Formula	Space group	Case	Theory	Remark	Result	measured
HfP3Y2	I4/mmm, No. 139	neutral point defect V_Y, 30-atom supercell, referenced to the pure elements	PET-OMAD-S (machine-learned potential)	-	defect formation enthalpy ΔHf 5.05 eV	-
BaBi2Sn	Cmcm, No. 63	-	MACE-MPA-0 (machine-learned potential)	-	B0 32 GPa	-
(110)-oriented CdO4Rb2Zn2 surface	C2/m, No. 12	13.1 Å slab	HSE06	doubtful: the cells may differ in a second way, such as a distortion that only some of them made, so their differences needn't come from the stated change	calculated lowest direct band-gap energy E_dir 2.971 eV	-
Cd6STe5	C222, No. 21	point defect Se_Te (site 1 of 3), 1 in every 20 substituted	HSE06	-	calculated maximum bandgap in the neighbourhood of the Fermi energy 1.483 eV; calculated HOMO-LUMO energy gap ΔEHL 1.483 eV	-
ordered Sn0.2Ge0.8	C2/m, No. 12	-	r²SCAN	doubtful	density of states N(E) averaged over approximately EF ± 0.4 eV 0.113 states/eV per atom	-
Al3GaIn2Sb6	Pmm2, No. 25	neutral point defect Sb_Al (site 1 of 2), 48 atoms/cell	PBEsol	-	calculated HOMO-LUMO energy gap ΔEHL 0.122 eV	-
Co8Mo3Sc	C2, No. 5	pair in the far arrangement	MACE-MPA-0 (machine-learned potential)	-	binding energy Eb of the defect pair (negative for attraction) -0.241 eV	-
ZrTi2AgN	P4/mmm	-	r²SCAN	-	ΔHf -0.85 eV atom⁻¹	-
SrCa2In4O9	R32	-	r²SCAN	doubtful: the cell and its end members may not have kept one structure	excess enthalpy over a mechanical mixture of R32 Sr3In4O9 and R32 Ca3In4O9 -3.860 meV per atom	-
Br6CuRu	C2/m, No. 12	free-standing 2D crystal, number of layers: 2	r2SCAN+D3(BJ)	doubtful	cleaving energy 0.26 J/m²	-
(100)-oriented ordered SrS0.2Se0.8 surface	I4/mmm, No. 139	4.4 Å slab	r²SCAN	-	ionization potential (IP) 4.73 eV	-
Ba6IrO2	C2/m	(010) surface, 8.7 Å film	HSE06	doubtful: it includes the strain energy of another functional's geometry	E_surf 0.32 J/m²	-
Ca5Ir3O12	P-62m, No. 189	-	PBEsol	-	lattice parameter along the a axis 9.312 Å; c 3.191 Å; ρ 6.716 g/cm³; average distance from each atom to its closest neighbor 2.077 Å; avg. NN distance (O) 1.983 Å	a = 9.421, c = 3.194 Å (hexagonal spin-chain, single crystal, single-crystal X-ray diffraction)
Ge4SeTe3	P2/c	(010) surface, 16.5 Å film	r²SCAN	-	average distance from each atom to its closest neighbor 2.702 Å; vertical distance between the film's topmost and bottommost nuclei 15.49 Å; shortest nearest-neighbor distance 2.570 Å	-
ILiO3	P3, No. 143	point defect Co_Li, 1 in every 6 substituted	r2SCAN+rVV10	doubtful: it includes the strain energy of another functional's geometry	ΔE_sub 3.70 eV	-
CRhTa2	R-3m, No. 166	neutral point defect V_Ta, 28-atom supercell, referenced to the pure elements	PBEsol	-	defect formation enthalpy ΔHf 3.89 eV	-
ClSbSe	-	point defect N_Se in a sheet, 1 in every 10 substituted	PBEsol	-	lattice parameter along the a axis 3.909 Å; lattice constant b 13.18 Å; thickness t measured between outermost atomic centres 3.608 Å; avg. dopant–NN distance (3 neighbors) 2.085 Å; per-atom area change ΔA/A0 -2.133 %	-
LaAu2ZnGa	I-4m2	(100) surface, 8.6 Å film	r2SCAN+SOC	-	E_surf 1.12 J/m²	-
FeCo4Ge	C2/m	-	PBEsol	-	B0 218 GPa	-
La5Tl3	I4/mcm, No. 140	-	PBEsol	-	ΔHf -0.39 eV atom⁻¹	-
(010)-oriented CTiV2 surface	Cmcm, No. 63	13.0 Å slab	PBEsol	-	E_surf 2.70 J/m²	-
ordered Cs0.25K0.25Na0.5MgBi	I4mm, No. 107	-	TASK	-	me* 0.19 m_0	-
In4AlP4As	I-4m2	Zn substituting for In (next to 4 P), 5% Zn	HSE06	-	calculated maximum bandgap in the neighbourhood of the Fermi energy 1.484 eV; calculated HOMO-LUMO energy gap ΔEHL 0.000 eV	-
Ta5Ti5W2	C2/m, No. 12	neutral point defect Ta_Ti (next to 6 Ta, 4 Ti and 4 W), 36 atoms/cell	HSE06	-	density of states N(E) averaged over approximately EF ± 0.4 eV 0.964 states/eV per atom	-